Crystal & Space group & System & expt. & Functional & Result \\
\hline
CsCoZn3F9 & P-6c2 & - & - & PBE+U & a 7.528 Å; cell parameter along the c axis 11.13 Å \\
D022-TiGa$_3$ & - & uniaxial strain ε = -1% along [110] & unstrained TiGa3 (D022, I4/mmm): a = 3.789, c = 8.734 Å & DFT (PBE) & a 3.785 Å; cell parameter along the c axis 8.833 Å; density ρ 6.748 g/cm³; average nearest-neighbor distance ⟨d$_{NN}$⟩ 2.662 Å; d$_{min}$(Ti–first shell) 2.662 Å; largest Ti–ligand distance in the first coordination shell 2.908 Å \\
SrI$_2$ (strontium iodide) & Pnma, orthorhombic & uniaxial strain ε = -0.75% along [100] & SrI2 (Pnma): a = 12.328, b = 4.92, c = 8.384 Å (diffraction, on the paper's own axes); unstrained SrI2 (Pbca): density = 4.55 g/cm³ & DFT (PBE) & a 12.48 Å; unit-cell parameter b 5.055 Å; cell parameter along the c axis 8.525 Å; density ρ 4.217 g/cm³; average nearest-neighbor distance ⟨d$_{NN}$⟩ 3.361 Å; d$_{min}$(Sr–first shell) 3.335 Å \\
GeSi$_7$ & R3, rhombohedral & - & - & DFT (PBE) & a 9.483 Å; cell parameter along the c axis 5.793 Å; density ρ 2.973 g/cm³; average nearest-neighbor distance ⟨d$_{NN}$⟩ 2.354 Å \\
matlockite-type BaFBr & P4/nmm & - & a = 4.503, c = 7.435 Å (PbFCl type), density = 4.96 g/cm³ (tetragonal) & DFT (PBEsol) & a 4.455 Å; cell parameter along the c axis 7.381 Å; density ρ 5.355 g/cm³; average nearest-neighbor distance ⟨d$_{NN}$⟩ 2.882 Å; d$_{min}$(F–first shell) 2.641 Å; largest F–ligand distance in the first coordination shell 2.641 Å \\
WMo$_3$Te$_8$ & Imm2, orthorhombic & uniaxial strain ε = +1.2% along [010] & - & rev-vdW-DF2 & a 3.532 Å; unit-cell parameter b 28.47 Å; cell parameter along the c axis 6.118 Å; density ρ 8.056 g/cm³; average nearest-neighbor distance ⟨d$_{NN}$⟩ 2.733 Å; d$_{min}$(W–first shell) 2.734 Å \\
Sr2PbHf3O9 & P4/mmm & at 4 GPa & - & DFT (PBE) & a 4.111 Å; cell parameter along the c axis 12.34 Å; density ρ 8.460 g/cm³; average nearest-neighbor distance ⟨d$_{NN}$⟩ 2.221 Å; mean distance d$_{avg}$ of the 6 nearest atoms from the Hf site 2.056 Å \\
Mg$_4$Ir$_{10}$CoNiB$_4$ & P4/m, tetragonal & (001) plane strained biaxially by -3.6% & - & DFT (PBEsol) & a 8.979 Å; cell parameter along the c axis 2.970 Å; density ρ 15.12 g/cm³; average nearest-neighbor distance ⟨d$_{NN}$⟩ 2.249 Å; d$_{min}$(Co–first shell) 2.493 Å; largest Co–ligand distance in the first coordination shell 2.493 Å \\
NaLiCu$_2$Se$_2$ & P4mm, tetragonal & uniaxial strain ε = -3% along [001] & - & DFT (PBEsol) & a 3.945 Å; cell parameter along the c axis 6.576 Å; density ρ 5.112 g/cm³; average nearest-neighbor distance ⟨d$_{NN}$⟩ 2.597 Å; d$_{min}$(Li–first shell) 2.827 Å; largest Li–ligand distance in the first coordination shell 2.991 Å \\
Cu$_3$Sn & P6$_3$/mmc, hexagonal & - & Cu3Sn (phase not stated): density = 8.9 g/cm³ (298 K) & DFT (r2SCAN) & a 5.537 Å; density ρ 9.129 g/cm³; average nearest-neighbor distance ⟨d$_{NN}$⟩ 2.610 Å; d$_{min}$(Sn–first shell) 2.724 Å; largest Sn–ligand distance in the first coordination shell 2.771 Å \\
Bi$_3$TeSe$_2$ & P$\bar{3}$m1, trigonal & - & a = 4.264, c = 23.25 Å (telluronevskite) & PBE+D3(BJ) & a 4.293 Å; cell parameter along the c axis 22.87 Å; density ρ 8.302 g/cm³; average nearest-neighbor distance ⟨d$_{NN}$⟩ 2.970 Å; d$_{min}$(Bi–first shell) 2.885 Å; largest Bi–ligand distance in the first coordination shell 3.386 Å \\
MnCoPtNi & Pmmm, orthorhombic & - & - & DFT (PBE) & a 3.687 Å; unit-cell parameter b 3.697 Å; cell parameter along the c axis 3.720 Å; density ρ 12.04 g/cm³; average nearest-neighbor distance ⟨d$_{NN}$⟩ 2.611 Å \\